With HSE06@PBE, we obtain for ordered Ga0.5Al0.5N (P-4m2, No. 115) a calculated energy gap of 4.08 eV. With DFT (PBE), we obtain for AlB2N3 (I-4m2, No. 119) a C33 of 585.4 GPa, a C44 of 243.8 GPa, a polycrystalline Poisson's ratio ν (Hill average) of 0.188, an empirically predicted hardness HV of 33.76 GPa, a polycrystalline longitudinal elastic wave velocity vl of 13.10 km/s and a polycrystalline shear wave velocity of 8.119 km/s. With DFT-LDA, we obtain for ScCu2 (I4/mmm) a heat of formation of -0.27 eV atom⁻¹. Calculations on GaBAs2 (P-4m2, No. 115) (-1.2% (001) biaxial strain) with DFT (PBEsol) yield a calculated energy gap of 0.15 eV. With PET-OMAD-S (machine-learned potential), we obtain for Ti3Al (P63/mmc) a cell volume per atom of 16.1 Å3/atom. As measured, it has a volume of 16.72 Å³/atom (300 K, diffraction). Calculations on ordered AlP0.5As0.5 (P-4m2, No. 115) (+2% biaxial strain in (001), no Poisson relaxation) with PBE+D3(BJ) yield a hole effective mass (harmonic mean over directions) of 0.278 m_e, an elastic strain energy of 9.263 meV/atom and a ⟨σ∥⟩ (tension positive) of 3.333 GPa. With DFT (PBEsol), we obtain for fcc Ir (Fm-3m) an incompressibility of 387 GPa. In the lab, it shows a bulk modulus of 339 GPa (fcc, high-pressure powder XRD). With r2SCAN meta-GGA, we obtain for fcc Ca (Fm-3m) (-1.5% biaxial strain in the (001) plane) a cell volume per atom of 42.7 Å3/atom. In experiments on unstrained Ca (Fm-3m), the volume is 43.93 Å³/atom (298 K, diffraction). Calculations on Ti3Sb (Pm-3n) with DFT (PBEsol) (remark: without LO-TO splitting) yield a highest-frequency Γ mode without LO–TO splitting of 306 cm-1. With DFT (PBEsol), we obtain for inverse perovskite LiBaF3 an a of 3.970 Å, a mass per unit volume of 5.343 g/cm³ and a mean NN distance of 2.149 Å. Experiment gives it a = 3.993 Å (298 K, powder neutron diffraction) and a density of 5.2 g/cm³. Calculations on B1 HfC ([001] axis strained uniaxially by -3%) with DFT (PBEsol) yield a cell volume per atom of 12.0 Å3/atom. Calculations on D022 TaNi3 (I4/mmm) with DFT (PBEsol) yield a heat of formation of -0.39 eV atom⁻¹. With rev-vdW-DF2, we obtain for ordered Si0.5Ge0.25Sn0.25 (Pmm2, No. 25) (+0.75% (001) biaxial strain) a cell volume per atom of 25.1 Å3/atom. Calculations on YNi2P2 (I4/mmm, No. 139) with AM05 yield a mean density of states in a window of roughly ±0.2 eV centred on EF of 0.295 states/eV per atom. Calculations on B3N2As (I-4m2) (+1.6% biaxial strain in the (001) plane) with GW (G0W0@PBE) yield a calculated energy gap of 1.85 eV. With DFT (PBEsol), we obtain for TiWRuIr (P4mm) an incompressibility of 249 GPa. Calculations on Ni3Sn (P63/mmc, No. 194) with DFT (PBEsol) yield a cell volume per atom of 12.4 Å3/atom. In experiments on it, the volume is 12.89 Å³/atom (diffraction). With PET-MAD-S 1.6 (machine-learned potential), we obtain for In2AlN3 (P-3m1, No. 164) a cell volume per atom of 11.1 Å3/atom. With DFT-LDA, we obtain for antifluorite Li2Te (Fm-3m, No. 225) a conduction-band effective mass of 0.36 m_e. Calculations on YS (Fm-3m, No. 225) (in the YSe lattice) with PET-OMat-S (machine-learned potential) yield a G_Hill of 18.57 GPa, an isotropic Young's modulus in the Voigt–Reuss–Hill (VRH) scheme of 49.47 GPa, a C11 of 109.6 GPa, a C12 of 18.70 GPa, a C44 of 9.17 GPa and a polycrystalline Poisson's ratio ν (Hill average) of 0.332. Experimentally, unstrained YS (Fm-3m) has a shear modulus of 48.88 GPa (single crystal, isotropic average of ultrasonic single-crystal elastic constants), a Young's modulus of 125.5 GPa (single crystal, isotropic average of ultrasonic single-crystal elastic constants), a C11 of 250 GPa, a C12 of 20 GPa and a C44 of 30 GPa. Experimentally, unstrained YS (NaCl type, Fm-3m) has a Poisson's ratio of 0.284 (polycrystal). With DFT-LDA, we obtain for InAl2NAs2 (I-4m2, No. 119) (remark: doubtful: it includes the strain energy of another functional's geometry) a heat of formation of -0.49 eV atom⁻¹. Calculations on K2NaRhF6 (Fm-3m, No. 225) with HSE06 hybrid DFT yield a calculated smallest direct gap of 4.532 eV. Calculations on Ta2VB6 (R-3m, No. 166) with RPBE yield a calculated energy gap of 0.00 eV. With AM05, we obtain for zinc-blende HgSe (F-43m) a heat of formation of -0.24 eV atom⁻¹. As measured, it has a formation enthalpy of -10.4 kcal/mol (298 K). Calculations on SnGe4C (I-4m2, No. 119) with PET-OMAD-S (machine-learned potential) yield a heat of formation of 0.45 eV atom⁻¹. Calculations on CrB-type TaB with DFT-LDA yield a mean density of states in a window of roughly ±0.2 eV centred on EF of 0.202 states/eV per atom and an average band velocity magnitude at EF of 6.702 10⁵ m/s. With GFN1-xTB (tight binding), we obtain for fluorite-type CoSi2 (Fm-3m, No. 225) ([110] axis strained uniaxially by +2%) a softest optical mode frequency at q = 0 (negative if unstable) of 286.4 cm-1. With r2SCAN meta-GGA, we obtain for TaTiCo6 (P-6m2, No. 187) an incompressibility of 254 GPa. With r2SCAN meta-GGA, we obtain for beta-Sn (I41/amd) a mean density of states in a window of roughly ±0.2 eV centred on EF of 0.445 states/eV per atom, an average band velocity magnitude at EF of 13.34 10⁵ m/s, a Drude plasma energy ħω_p averaged over directions of 9.059 eV, a free-carrier plasma energy in the ab plane of 9.321 eV, an unscreened plasma frequency along c of 8.510 eV and a mean ρ0 × λ over crystal directions of 8.688 10⁻¹⁶ Ω m². With DFT (PBE), we obtain for TiAgCuW (P4mm, No. 99) a calculated energy gap of 0.00 eV. Calculations on MoPt2 (Immm, No. 71) with DFT (PBEsol) yield an incompressibility of 308 GPa. With PBE+D3, we obtain for InGa2AlAs4 (P-4m2, No. 115) a conduction-band effective mass of 0.03 m_e.